Calculated properties

When Hg4SSeTe2 in Amm2 is calculated with r2SCAN, the V/N is 32 Å3/atom.
We ran LDA on KCuS in P-6m2 and found that its mh* (harmonic average over directions) is 0.386 m_e, its Voigt–Reuss–Hill shear modulus is 32.43 GPa, its Young's modulus (Voigt–Reuss–Hill average) is 81.36 GPa, its elastic constant C11 is 142.4 GPa and its elastic constant C12 is 56.07 GPa.
We ran PBEsol on Ba2TiNbO6 in Fm-3m (remark: without LO-TO splitting) and found that its top zone-centre optical mode is 723 1/cm.
We ran PET-MAD-S 1.6 (machine-learned potential) on RbAgSe in P6_3/mmc and found that its elastic constant C44 is 14.03 GPa, its Voigt-Reuss-Hill Poisson ratio ν_VRH is 0.263, its longitudinal acoustic velocity (polycrystalline average) is 3.292 km/s, its isotropic aggregate VS is 1.867 km/s and its θD from the mean sound velocity is 199.4 K.
We ran PBEsol on Sc2ZnO4 in R3m (at 12 GPa) and found that its calculated smallest direct gap is 3.196 eV.
When Zn2RuGa3 in R-3m is calculated with r2SCAN, the formation energy from the elements is 0.0 eV atom⁻¹.
When FeNi2Se4 in C2/m is calculated with r2SCAN+SOC (remark: doubtful), the calculated bandgap is 0.0 eV. When it is measured, the band gap is 0 eV (metallic, no gap).
We ran PET-OMat-S (machine-learned potential) on Pb4SSe2Te in P2/m (+1.6% biaxial strain in (001), no Poisson relaxation) (remark: without LO-TO splitting) and found that its top zone-centre optical mode is 148 1/cm.
We ran PBEsol on MgCdZn2 in I-4m2 and found that its V/N is 17 Å3/atom.
When Na2SnZrSe4 in P2/m is calculated with BEEF-vdW, the V/N is 26 Å3/atom.
We ran PBEsol on Ti2VNi in P4/mmm and found that its calculated bandgap is 0.0 eV.
When L12 Ni3Fe in Pm-3m is calculated with HSE06, the V/N is 11 Å3/atom. Measurements on it find a volume of 11.14 Å³/atom (diffraction).
We ran WC on Y3GaSe2 in C2/m and found that its density of states within about 0.4 eV of the Fermi energy is 0.290 states/eV per atom.
We ran r2SCAN on Mn2RhB2 in Cmmm and found that its magnetization M is 1.3 μ_B/atom.
When Ga3InNAs3 in Amm2 is calculated with r2SCAN, the lowest zone-center optical phonon frequency (negative if imaginary) is 22.75 1/cm.
When VNO2F6 in Cmmm is calculated with rVV10, the lowest zone-center optical phonon frequency (negative if imaginary) is 18.67 1/cm.
We ran PBEsol on V2Rh in Fd-3m (constrained to the Fe2Rh lattice) and found that its lowest zone-center optical phonon frequency (negative if imaginary) is 166.5 1/cm.
We ran HSE06+D3(BJ) on Ta2AgCl12 in P-1 and found that its V/N is 25 Å3/atom.
We ran PET-OMat-S (machine-learned potential) on RbSnInBr4Cl2 in C2 (-2.4% biaxial strain in (001), no Poisson relaxation) and found that its strain energy per atom is 5.161 meV atom⁻¹ and its average in-plane normal stress (+ tensile, − compressive) is -0.929 GPa.
When Ru3CN2 in Amm2 (constrained to the Ta3CN2 lattice) is calculated with PBEsol, the density of states within about 0.2 eV of the Fermi energy is 0.733 states/eV per atom.
When Ca4Al6O13 in I-43m is calculated with r2SCAN (remark: without LO-TO splitting), the top zone-centre optical mode is 868 1/cm.
When PoTeSe4 in P2/m (+1.8% shear strain between [100] and [010]) is calculated with HSE06+D3(BJ), the calculated bandgap is 0.6 eV.
We ran PET-MAD-S 1.6 (machine-learned potential) on ZrV5W2 in I4/mmm and found that its lowest zone-center optical phonon frequency (negative if imaginary) is 124.2 1/cm.
We ran HSE06 on VW2C2N in Amm2 (on the lattice of NbW2C2N) and found that its density of states within about 0.2 eV of the Fermi energy is 0.075 states/eV per atom.
When MgPtPd2 in P4/mmm is calculated with rSCAN, the density of states within about 0.2 eV of the Fermi energy is 0.942 states/eV per atom and the mean magnitude of the group velocity on the Fermi surface is 3.844 10⁵ m/s.
We ran PBEsol on Na3LiB2F10 in C2/m and found that its Voigt–Reuss–Hill shear modulus is 15.20 GPa, its Young's modulus (Voigt–Reuss–Hill average) is 38.58 GPa, its highest Γ-point phonon frequency of the simulation cell is 1074 1/cm, its Voigt-Reuss-Hill Poisson ratio ν_VRH is 0.269, its longitudinal acoustic velocity (polycrystalline average) is 4.535 km/s and its isotropic aggregate VS is 2.549 km/s.
When MgB2GeO6 in R-3 ((11-20) biaxial strain, ε = +3%) is calculated with MACE-MPA-0 (machine-learned potential), the V/N is 9 Å3/atom.
We ran r2SCAN on La2NiGa in R3m and found that its formation energy from the elements is -0.4 eV atom⁻¹.
When Pt2SSe2Te in P3m1 is calculated with rVV10 (remark: without LO-TO splitting), the top zone-centre optical mode is 279 1/cm.
When HfCoNiSi2 in I-4m2 is calculated with r2SCAN, the magnetization M is 0.2 μ_B/atom.
We ran PBEsol on LuScSe2 in R3m and found that its resistivity ρ at 300 K is 44 micro-ohm cm.
We ran PBEsol+D4 on wurtzite GaN in P63mc (+6.75% shear strain between [1-100] and [11-20]) (remark: without LO-TO splitting) and found that its top zone-centre optical mode is 693 1/cm. Experiment gives unstrained GaN (P63mc) a highest zone-centre phonon of 692 cm⁻¹ (300 K, inelastic x-ray scattering).